Simulation summary

[r2SCAN] Li5Hg2As3Se12 (P-4): V/N = 26 Å³ per atom
[r2SCAN+D3] LuCuTe₂ (#156): V/N = 27 Å³ per atom
[PBE] LiSi2BO6 (C2): V/N = 11 Å³ per atom [experiment: LiSi2BO6 (P21): volume = 11.12 Å³/atom (diffraction)]
[rev-vdW-DF2] YThTeBr₅ (#6): V/N = 30 Å³ per atom
[r2SCAN+U] CdMnCrO4 (P4122): V/N = 12 Å³ per atom
[r2SCAN+rVV10] ordered Cs₀.₅K₀.₅LuO₂ (#10): V/N = 16 Å³ per atom
[r2SCAN+U] CrWO4F2 (P1): V/N = 12 Å³ per atom
[PBE] CsInSn2S6 (P-31m): V/N = 32 Å³ per atom
[r2SCAN] Na2Nb3Tc3Te6 (P-6): V/N = 25 Å³ per atom
[r2SCAN+U] Li3MnCl6 (C2): V/N = 20 Å³ per atom
[PBEsol] Li2WO4-IV (C2/c): V/N = 10 Å³ per atom [experiment: volume = 10.36 Å³/atom (diffraction)]
[r2SCAN+U] LiNiPO₄ (#63): V/N = 10 Å³ per atom [experiment: LiNiPO4 (Pnma): volume = 9.81 Å³/atom (diffraction)]
[r2SCAN+rVV10] vacancy-ordered double perovskite Cs₂HfI₆: V/N = 43 Å³ per atom [experiment: volume = 43.46 Å³/atom (diffraction)]
[r2SCAN+rVV10] LaAgCdAs₂ (#156): V/N = 24 Å³ per atom
[PBE] U4Al13 (Im-3m): V/N = 19 Å³ per atom
[HSE06] Cs2RbTaS4 (P212121): V/N = 36 Å³ per atom
[r2SCAN] V2O3 (C2/c): V/N = 10 Å³ per atom [experiment: volume = 10.01 Å³/atom (diffraction)]
[r2SCAN+rVV10] Na2LaGdTe4 (P2/m): V/N = 33 Å³ per atom
[r2SCAN] La₆Co₁₃Sn (#140): V/N = 19 Å³ per atom
[r2SCAN] LiCrVS₃ (#70): V/N = 16 Å³ per atom
[r2SCAN+rVV10] Cs₆InAs₃ (#11): V/N = 39 Å³ per atom [experiment: volume = 39.83 Å³/atom (diffraction)]
[r2SCAN+U] Bi₂NiGaO₆ (#99): V/N = 12 Å³ per atom
[r2SCAN+D4] Sb₂Te (#63): V/N = 33 Å³ per atom
[PBE] TaPtB (#63): V/N = 13 Å³ per atom